Calculated properties

| compound | symmetry | case | theory | volume per atom [Å3/atom] | measured |
|---|---|---|---|---|---|
| LiBSiO4 | I-4, no. 82 | (001) in-plane biaxial strain of +0.8% | PET-OMAD-S (machine-learned potential) | 9.6 | unstrained LiBSiO4 (I-4): volume 9.29 Å³/atom (diffraction) |
| BaAl2Si2 | I4/mmm, no. 139 | - | DFT-PBEsol | 21.3 | BaAl2Si2 (Pnma): volume 23.16 Å³/atom (298 K, diffraction) |
| ordered Cd0.5Zn0.5Te | P3m1, no. 156 | - | rSCAN | 31.6 | - |
| AlBN2 | P-4m2, no. 115 | - | DFT-r2SCAN | 8.0 | - |